DFT results

Calculations on alpha-alane (AlH$_3$) (15 GPa) with vdW-DF-C09 yield a direction-averaged hole mass m$_h$ (harmonic mean) of 0.672 m_0.
With WC, we obtain for Cs5AuCl4 in C2/m (remark: doubtful) an electron effective mass of 0.95 m_0.
With PBEsol+DMFT, we obtain for intermetallic FeRhAu in P4/nmm, no. 129 a theoretical bandgap of 0.00 eV.
Calculations on ordered Ge$_{0.5}$Sn$_{0.25}$Si$_{0.25}$O$_2$ in Pmmm, no. 47 (uniaxial [001] strain of +2%, laterally clamped) with DFT (PBEsol) yield a direction-averaged hole mass m$_h$ (harmonic mean) of 1.514 m_0, a ΔE vs. the undeformed cell of 5.208 meV per atom and a longitudinal stress in uniaxial tension (+) or compression (−) of 8.667 GPa.
Calculations on NaCdF$_3$ (sodium cadmium fluoride) in R3c, no. 161 (+1% axial strain in the [11-20] direction) with DFT (PBEsol) yield an optical transition energy (median) of 11.11 eV, a ΔE vs. the undeformed cell of 0.171 meV per atom and a longitudinal stress in uniaxial tension (+) or compression (−) of 0.534 GPa.
With rVV10, we obtain for Cd$_2$Hg$_3$ZnS$_6$ (cadmium mercury zinc sulfide) in Cm, no. 8 (8 GPa) a theoretical lowest direct bandgap of 0.417 eV.
Calculations on Ba$_3$CoV$_2$O$_9$ (barium cobalt vanadium oxide) in P-3m1, no. 164 (using the Ba$_3$CoNb$_2$O$_9$ cell parameters) with DFT (PBEsol) yield a magnetization M of 0.20 μB/atom.
With DFT (LDA), we obtain for WS$_3$ (tungsten sulfide) in P-42$_1$m, no. 113 (remark: doubtful: it includes the strain energy of another functional's geometry) an E$_f$ of -0.19 eV per atom.
Calculations on C$_{10}$H$_{10}$Cl$_2$HgN$_6$O$_2$ in P-1, no. 2 with r2SCAN+D3(BJ) yield a volume of 10.9 Å3/atom. Experimentally, C10H10Cl2HgN6O2 (P-1) has a volume of 11.54 Å³/atom (298 K, diffraction).
Calculations on intermetallic SrNi$_2$GaAl in I-4m2, no. 119 with DFT (PBEsol) yield an incompressibility of 86 GPa.
With DFT (PBEsol), we obtain for intermetallic Fe$_2$Pd$_3$Pt$_2$Ni in Amm2, no. 38 (-4.5% axial strain in the [010] direction) a magnetization M of 0.95 μB/atom.
Calculations on Sr2RuCuZn6 in C2/m with PET-OMat-S (machine-learned potential) yield a volume of 21.3 Å3/atom.
Calculations on Cs$_3$InBr$_6$ (cesium indium bromide) in Fm-3m, no. 225 with DFT (LDA) yield a theoretical bandgap of 2.57 eV.
With DFT (PBEsol), we obtain for Sr$_2$Au$_6$Ge (strontium gold germanide) in Fm-3m, no. 225 (using the Sr$_2$Au$_6$Sn cell parameters) a theoretical bandgap of 0.00 eV.
With HSE06+D3(BJ), we obtain for C$_6$H$_{14}$N$_2$O$_{10}$ in P-1, no. 2 (remark: doubtful) an electron effective mass of 5.79 m_0.
Calculations on CdMnTe$_2$ (cadmium manganese telluride) in Cm, no. 8 ((001) in-plane biaxial strain of +2%, no out-of-plane cell relaxation) with DFT (PBEsol) (remark: doubtful) yield an electron effective mass of 1.23 m_0.
Calculations on intermetallic Ca$_2$Ni$_2$Al in Immm, no. 71 with DFT (PBEsol) yield an E$_f$ of -0.30 eV per atom.
With DFT (PBEsol), we obtain for Hf2GeSiO8 in P-4m2 an electron effective mass of 0.58 m_0.
Calculations on Cu$_2$GeTe$_3$ in Imm2, no. 44 (2 GPa) with DFT (r2SCAN) yield an incompressibility of 65 GPa.
With MACE-MPA-0 (machine-learned potential), we obtain for Ag3BiO4 in Aem2 (remark: doubtful) a Hill-averaged shear modulus G$_H$ of 14.07 GPa, a polycrystalline Young's modulus (Hill) of 38.37 GPa, a highest Γ-point phonon frequency of the simulation cell of 440.0 cm-1, an energy relative to the ordered I-42m structure of -55.80 meV per atom, a Voigt-Reuss-Hill Poisson ratio ν$_{VRH}$ of 0.364 and a longitudinal sound velocity v$_l$ (polycrystalline) of 2.854 km/s.
Calculations on C19H14F6N2 in P-1 with DFT (LDA) (remark: doubtful: the cell isn't fully relaxed) yield a volume of 9.4 Å3/atom. Experiment gives it a volume of 10.38 Å³/atom (90 K, diffraction).
With DFT (LDA), we obtain for Pd$_8$SbP$_2$ in C2/m, no. 12 (under biaxial strain of -1.5% in the (100) plane) a theoretical bandgap of 0.00 eV.
Calculations on Ti$_2$Cu$_4$Ni$_2$B (titanium copper nickel boride) in I4/mmm, no. 139 with DFT (LDA) yield a density of states within about 0.2 eV of the Fermi energy of 1.186 states/eV per atom.
With DFT (PBEsol), we obtain for V$_3$Te$_4$ (vanadium telluride) in C2/m, no. 12 ([100], [010] shear strain component = +4.5%) a magnetization M of 0.28 μB/atom.